Computed values

[r2SCAN meta-GGA] cesium tetraperoxotantalate(V) (I-42m), (101)-oriented surface: surface energy = 0.3 J/m2
[r2SCAN meta-GGA] Hf3Cu4Si2 (P-62m), interstitial N: binding energy of one added N atom = 1.02 eV, volume that one added N atom takes up = 6.8 Å³, change of the cell's net moment with one N atom added = 0.00 μB
[r2SCAN meta-GGA] NaBa4Sb3O12 (Im-3m): volume = 14 Å³/atom; vs experiment: volume = 14.18 Å³/atom (298 K, diffraction)
[r²SCAN+rVV10] ZnBeTe2 (P-4m2), neutral Te vacancy, Te-rich: defect formation energy = 3.4 eV
[r2SCAN meta-GGA] ScZr5N6 (C2/m), dilute-limit Hg incorporation: heat of solution of Hg = 3.89 eV, heat of solution of Hg at saturation = 3.89 eV, change of volume by one atom of Hg = 4.5 Å³
[HSE06 with spin-orbit coupling where it matters, over all directions] Ba4Nb2WO12 (R3m): mean electron mass = 1.30 m_e
[HSEsol] BiAl2Se4 (P4/nnc): calculated least direct gap = 3.03 eV, calculated band gap with spin-orbit coupling = 2.12 eV, density = 5.16 g/cm³, energy above competing phases = -29 meV/atom
[r2SCAN meta-GGA] LaY2Ir (Pnma) (remark: the magnetic order is undecided): largest atomic moment = 0.04 μB, magnetisation = 0.03 T, size of the spin polarisation at Fermi level = 13 %
[r2SCAN meta-GGA] (105)-oriented CeCo2Si2 surface (I4/mmm): work function = 3.6 eV
[r2SCAN meta-GGA] BaPt (P6_3/mmc): net moment = 0.0 μB/atom
[DFT-LDA] NiAs-type palladium monotelluride: shear modulus = 26 GPa, Young's modulus = 72 GPa
[r2SCAN meta-GGA] (210)-oriented Ga31SbO48 surface (P1): surface energy = 1.2 J/m2
[r2SCAN meta-GGA] (10-11)-oriented Ni3RhGa4 surface (R3), spin-paired calculation: surface energy = 1.4 J/m2
[r2SCAN meta-GGA] Sc5TiN4 (C2/m): energy of formation = -1.7 eV/atom
[TASK] wurtzite-derived magnesium germanium nitride: calculated excess of the least direct gap over the band gap in TASK = 0.00 eV
[HSE06 hybrid DFT] CaGe3O4 (P-62c): calculated band gap = 3.1 eV
[r2SCAN meta-GGA] wurtzite boron monophosphide: energy of formation = -0.5 eV/atom; vs experiment: BP (cubic, F-43m): formation enthalpy = -27.6 kcal/mol, or -0.598 eV/atom (298 K)
[HSE06 hybrid DFT] AgMn4O8 (I4/m) (remark: the magnetic order is undecided): net moment = 1.0 μB/atom
[r2SCAN meta-GGA] Gd2Ni7 (R-3m): shear modulus = 62 GPa, Young's modulus = 162 GPa
[r²SCAN+U] Ba2CuScO4 (P4/mmm): calculated least direct gap = 2.76 eV
[r²SCAN+rVV10] BaPtSb (P-6m2): energy of formation = -1.1 eV/atom
[r2SCAN meta-GGA] InGeSe (R-3m): net moment = 0.0 μB/atom
[r2SCAN meta-GGA] monteponite (cadmium monoxide): density = 8.18 g/cm³, energy above competing phases = -339 meV/atom, cohesive energy = 3.21 eV/atom; vs experiment: density = 8.2 g/cm³ (rock-salt), cohesive energy = 147.5 kcal/mol (rock salt)
[r2SCAN meta-GGA] Ta2Ir3B5 (Imm2): density = 15.04 g/cm³, energy above competing phases = 55 meV/atom, cohesive energy = 7.36 eV/atom, states at Fermi level = 0.25 per eV per atom